Calculated properties

TiNi4SiO8 (space group No. 216) (uniaxially strained by -0.8% along [001]) was studied in PBEsol, where its net spin moment equals 0.57 Bohr magnetons per atom.

Ni3Co3Fe2 (space group No. 47) was studied in PBEsol, where its formation energy equals -0.04 eV per atom.

Within r2SCAN, Pb3SnCs4Br12 (space group No. 229) is found to have a cell volume per atom of 41.3 Å³/atom.

SnGeSi2O8 (space group No. 44) (+2% biaxial strain parallel to (001)) was studied in rSCAN, where its orientationally averaged effective hole mass (harmonic average) equals 1.442 mₑ.

Within r2SCAN, GaCuSiO4 (space group No. 9) (-0.5% biaxial strain parallel to (001)) is found to have a lattice parameter a of 5.989 angstrom, a lattice parameter b of 10.35 angstrom, a c lattice constant of 5.685 angstrom, a density of 4.781 g/cm3, a ⟨dNN⟩ of 1.694 angstrom and a shortest Si–neighbor distance in the first coordination shell of 1.593 angstrom.

Mn2PAs (space group P-6m2) was studied in PBEsol, where its net spin moment equals 1.04 Bohr magnetons per atom.

MnMgPCl (space group No. 160) was studied in LDA (remark: not the ground state), where its net spin moment equals 0.79 Bohr magnetons per atom.

Within PET-OMat-S (machine-learned potential), In3GaP4 (space group P-43m) is found to have a lowest optical phonon frequency at Γ (imaginary shown as negative) of 63.56 cm-1.

RuCuAl4 (space group I422) was studied in SevenNet-l3i5 (machine-learned potential), where its formation energy equals -0.41 eV per atom.

Ga4CdMgO8 (space group No. 216) (uniaxially strained by +2% along [110]) was studied in HSE06@PBE, where its calculated bandgap energy equals 3.78 eV.

Within r2SCAN, InSb (space group No. 59) (+1% biaxial strain parallel to (100), zero out-of-plane strain) is found to have an electronic DOS in a window of about ±0.2 eV centered on the Fermi energy of 0.615 states/eV per atom and an avg. Fermi velocity vF of 7.887 10⁵ m/s.

Sn2Se3S (space group No. 8) was studied in SevenNet-l3i5+D3(BJ) (machine-learned potential), where its formation energy equals -0.41 eV per atom.

Within PBE, delafossite CoPdO2 (space group No. 166) (under 12 GPa) is found to have an electronic DOS in a window of about ±0.2 eV centered on the Fermi energy of 0.164 states/eV per atom and an avg. Fermi velocity vF of 5.108 10⁵ m/s.

1T-TaTe2 (space group No. 164) was studied in LDA, where its electronic DOS in a window of about ±0.2 eV centered on the Fermi energy equals 0.592 states/eV per atom and its avg. Fermi velocity vF equals 5.355 10⁵ m/s.

ZnHgMgTe3 (space group No. 44) (uniaxially strained by -2% along [010]) was studied in PBEsol, where its lattice parameter a equals 4.464 angstrom, its lattice parameter b equals 4.392 angstrom, its c lattice constant equals 19.31 angstrom, its density equals 5.905 g/cm3, its ⟨dNN⟩ equals 2.709 angstrom and its shortest Zn–neighbor distance in the first coordination shell equals 2.645 angstrom.

Within PBE+D3(BJ), NiSbTe4 (space group No. 10) (+0.8% biaxial strain parallel to (010)) is found to have a distance from antimony to the furthest atom in its first coordination sphere of 3.038 angstrom and an out-of-plane strain normal to (010) of -0.599 %.

Within PBEsol, Al3In3P4As2 (space group No. 8) is found to have a cell volume per atom of 23.6 Å³/atom.

AlKCs2I6 (space group No. 225) was studied in optB86b-vdW, where its calculated direct gap Eg,dir equals 1.790 eV.

SnHgS2 (space group No. 160) was studied in r2SCAN (remark: doubtful), where its orientationally averaged effective hole mass (harmonic average) equals 0.718 mₑ.

Within MACE-MPA-0 (machine-learned potential), Re3Mo (space group No. 194) is found to have a formation energy of 0.11 eV per atom.

Within PET-MAD-S 1.6 (machine-learned potential), HfTiGe2 (space group Pmma) (-2.4% uniaxial strain along [001]) is found to have an E_strain of 3.455 meV per atom and a uniaxial normal stress (compression negative) of -2.638 GPa.

Within PET-OMat-S (machine-learned potential), magnetite (Fe3O4) (space group Fd-3m) (remark: not the ground state) is found to have a cell volume per atom of 11.4 Å³/atom. Measurements on Fe3O4 (Fd-3m) find a volume of 10.56 Å³/atom (diffraction).

Within PET-OMat-S (machine-learned potential), MnCo6Pt (space group P4/mmm) (+1% uniaxial strain along [110]) is found to have an E_strain of 0.767 meV per atom and a uniaxial normal stress (compression negative) of 2.081 GPa.

Within r2SCAN, Pb2SSe (space group No. 123) (remark: doubtful: it includes the strain energy of another functional's geometry) is found to have a relative energy E_rel (reference: Pmm2 structure) of 0.03 meV per atom.